First-principles data

r2SCAN meta-GGA gives monoclinic Nb4C3 in C2/m, No. 12 (spin-orbit: if heavy) a logarithmic moment ω_log of the Eliashberg spectral function at the r2SCAN level, after any spin-orbit correction of 30.0 meV, a clean-limit London penetration depth (r2SCAN, with any spin-orbit correction) of 55 nm, a ξ0 (clean limit, r2SCAN + any SOC correction) of 416 nm, a superconducting gap variation across the Fermi surface (r2SCAN, SOC-corrected where applicable) of 71 %, a λ × mean-squared phonon energy from r2SCAN (SOC correction included, if any) of 794 meV² and a clean-limit depairing current density of 8 MA/cm².
Meep, on r²SCAN gives NaSr3IrO6 in R-3c a polarization extinction ratio (PER) of the wire grid at 248 nm of 3.2 dB and a transmission of the wire grid at 248 nm of 89 %.
r²SCAN+rVV10, from the Fermi surface gives monoclinic Pb2BiTe2Se2 in C2/m, No. 12 an average unscreened plasma frequency of 2.19 eV.
DD-r²SCANH with spin-orbit coupling predicts that SrCu2O2 in I41/amd has a theoretical bandgap of 3.53 eV. Measurements on it find a band gap of 3.34 eV (polycrystal, spectroscopic ellipsometry).
r2SCAN meta-GGA predicts that the (041) surface of Mo3B in Cmcm has a WF of 4.14 eV.
an independent-particle absorption spectrum (r²SCAN+rVV10, shifted to HSE06's gap) predicts that orthorhombic ordered InAs0.25P0.75 in Amm2, No. 38 has a theoretical energy of the absorption threshold above the fundamental gap of 0.07 eV.
r²SCAN+rVV10 gives the (311) cubic Cs2HgAsI6 surface in Fm-3m, No. 225 a γ_surf of 0.20 J/m2.
rev-vdW-DF2 predicts that orthorhombic La4ZnTe3 in Cmmm, No. 65 has a crystal density of 6.37 g/cc, a decomposition energy ΔEd (compound minus competing phases) of 42 meV per atom and an electronic density of states at the Fermi level N(EF) of 0.63 per eV per atom.
HSE06 hybrid DFT predicts that Sc3AsTe3 in P21/m (remark: without scattering by electrons) has a lattice thermal conductivity κa at 300 K (Boltzmann transport, HSE06 hybrid functional) of 2.75 W/m-K, a κL along b at 300 K (BTE, HSE06) of 5.37 W/m-K, a HSE06 lattice thermal conductivity κ_lat in the c direction at 300 K from the phonon Boltzmann equation of 2.86 W/m-K, an isotopically pure mean κL at 300 K (HSE06, BTE) of 3.73 W/m-K and a lattice thermal conductivity (LTC) along the highest-LTC direction, HSE06-BTE, 300 K of 5.37 W/m-K.
r²SCAN+U predicts that triclinic BiMnVO5 in P-1, No. 2 (remark: without scattering by spins) has a lattice thermal conductivity along the a axis at 300 K from the Boltzmann transport equation with r2SCAN+U of 3.34 W/m-K, a lattice thermal conductivity along the b axis at 300 K (BTE, r2SCAN+U) of 2.95 W/m-K, a lattice thermal conductivity along the c axis at 300 K (BTE, r2SCAN+U) of 3.51 W/m-K, a lattice thermal conductivity along the most conductive direction at 300 K (BTE, r2SCAN+U) of 3.90 W/m-K and a directionally averaged isotopically pure lattice thermal conductivity κ_lat at 300 K from the Boltzmann transport equation with r²SCAN+U of 3.27 W/m-K.
r2SCAN meta-GGA gives tetragonal Hf4IrAg in P4/mmm, No. 123 a crystal density of 14.33 g/cc, a decomposition energy ΔEd (compound minus competing phases) of 53 meV per atom and an electronic density of states at the Fermi level N(EF) of 0.51 per eV per atom.
r2SCAN meta-GGA predicts that trigonal YAl2Ge2 in P-3m1, No. 164 has a crystal density of 4.62 g/cc, a decomposition energy ΔEd (compound minus competing phases) of -22 meV per atom, a cohesion energy of 4.30 eV atom⁻¹ and an electronic density of states at the Fermi level N(EF) of 0.29 per eV per atom.
r2SCAN meta-GGA gives tetragonal Ta5Ge3 in I4/mcm, No. 140 a principal plasma energy ratio ħω_p,mid/ħω_p,max of 1, a solar-weighted absorptance of a planar surface of 44 %, a light transmittance τv of a layer of thickness 200 nm under daylight illumination of 0.00 %, a quasi-static Q_LSPR (−ε1/ε2) at 555 nm of 0.00, a reflectance at 555 nm of 50 % and a difference in %R between polarizations (λ = 555 nm) of 4 points.
anisotropic Eliashberg theory in r²SCAN gives tetragonal Nb3Te2 in I4/mmm, No. 139 a Tc (anisotropic Eliashberg, r2SCAN) of 1.6 K.
Ziman's formula (on r²SCAN's electron-phonon coupling, with PBEsol's spin-orbit correction) gives tetragonal Hf2ZrSb in P4_2/mmc, No. 131 (spin-orbit: if heavy) a phonon-limited TCR at 300 K of 0.345 % per K.
AMSET without the carriers' screening of phonons (r²SCAN's bands fitted to HSE06's, with spin-orbit coupling) predicts that tetragonal Li2BaSiTe4 in I-42m, No. 121 has a ratio of POP to total scattering rate for electrons in the pristine crystal at T = 900 K of 98 %, an AMSET n-type PF_best/PF_worst at 900 K and the optimal doping for the best axis of 1.2, an n-type PF_max at 900 K (AMSET, best axis) of 5.2 μW/(cm K²), an electron conductivity σn at 900 K (10¹⁹ electrons/cm³, AMSET) of 26 S/cm and an AMSET-calculated mobility at 900 K for an electron concentration of 10¹⁹ cm⁻³ of 16 cm²/(V s).
r2SCAN meta-GGA gives the (112) surface of LuPt2Si2 in I4/mmm a WF of 4.53 eV.
r2SCAN meta-GGA gives tetragonal AgZn2InS4 in I-4, No. 82 a crystal density of 4.57 g/cc, a decomposition energy ΔEd (compound minus competing phases) of 13 meV per atom and a cohesion energy of 3.26 eV atom⁻¹.
r2SCAN meta-GGA predicts that trigonal SrZn2N2 in P-3m1, No. 164 has a K0 of 122 GPa.
r2SCAN meta-GGA gives ZrHg in P4/mmm (remark: the magnetic order is undecided) a largest atomic magnetic moment of 0.50 μB, a saturation magnetisation μ_0M_s of 0.00 T, a modulus of the electron spin polarization P(EF) of 0.00 % and an energy of the lowest non-ferromagnetic order relative to the ferromagnetic state of -2 meV per magnetic atom.
r²SCAN, for the best-conducting or the mean polarisation gives ScZr3 in P63/mmc (remark: above a zero of ε1 at 0.61 eV that is too damped to count) a lowest plasmon energy for the most conductive or the average polarisation of 9.17 eV.
HSE06 hybrid DFT predicts that C40 MoSi2 has a lattice thermal conductivity (LTC) along the highest-LTC direction, HSE06-BTE, 300 K of 25.43 W/m-K.
r²SCAN+U gives orthorhombic GaSbO4 in Cmmm, No. 65 a crystal density of 6.56 g/cc and a decomposition energy ΔEd (compound minus competing phases) of -99 meV per atom. Measurements on GaSbO4 (tetragonal, P42/mnm) find a density of 6.57 g/cm³.
r2SCAN meta-GGA gives the (111) surface of Sr4Nb5O15 in C2/m a γ_surf of 1.16 J/m2.
HSE06 hybrid DFT gives orthorhombic Rb3AuSn4 in Pmmn, No. 59 a theoretical min. direct gap of 1.12 eV.
r²SCAN+rVV10 gives monoclinic SnSi2Te6 in C2/c, No. 15 an E_form of -0.06 eV atom⁻¹.
r²SCAN+DMFT at 600 K with no U on the anions, paramagnetic, from the conductivity under 0.5 eV predicts that monoclinic V2O3 (remark: as a metal, which may be false) has a plasma energy ħω_p from σ1(ω) below 0.5 eV in dynamical mean-field theory of 2.74 eV.
r²SCAN+U gives Sr4SnN4 in P-1 a lattice thermal conductivity along the a axis at 300 K from the Boltzmann transport equation with r2SCAN+U of 3.02 W/m-K, a lattice thermal conductivity along the b axis at 300 K (BTE, r2SCAN+U) of 2.54 W/m-K, a lattice thermal conductivity along the c axis at 300 K (BTE, r2SCAN+U) of 2.46 W/m-K, a lattice thermal conductivity along the most conductive direction at 300 K (BTE, r2SCAN+U) of 3.20 W/m-K, a MFP above which phonons contribute half of κL at 300 K from the Boltzmann transport equation with r²SCAN+U of 30.5 nm and a directionally averaged isotopically pure lattice thermal conductivity κ_lat at 300 K from the Boltzmann transport equation with r²SCAN+U of 2.74 W/m-K.
r2SCAN meta-GGA gives CaSeO4 in I41/a a K0 of 88 GPa.
r2SCAN meta-GGA gives the (105) tetragonal BaCu2S2 surface in I4_1/amd, No. 141 a γ_surf of 0.44 J/m2.
r²SCAN+rVV10 predicts that orthorhombic CaYSi2 in Pmmn, No. 59 has a theoretical bandgap of 0.00 eV.
r²SCAN+rVV10 predicts that triclinic Y7Cu3Te12 in P1, No. 1 has a r2SCAN-BTE κl ∥ a at 300 K of 1.82 W/m-K, a lattice thermal conductivity along the b axis at 300 K (BTE, r2SCAN) of 1.83 W/m-K, a lattice contribution to the c-axis thermal conductivity at 300 K from Boltzmann transport theory at the r2SCAN level of 1.02 W/m-K, a mean free path above which phonons carry half of the heat at 300 K (Boltzmann transport, r²SCAN) of 49.0 nm, an average lattice thermal conductivity κL at 300 K without isotope scattering (Boltzmann transport equation, r2SCAN) of 1.57 W/m-K and a Γ_4ph/Γ_total of heat-carrying phonons at 300 K (r2SCAN, BTE) of 7.4 %.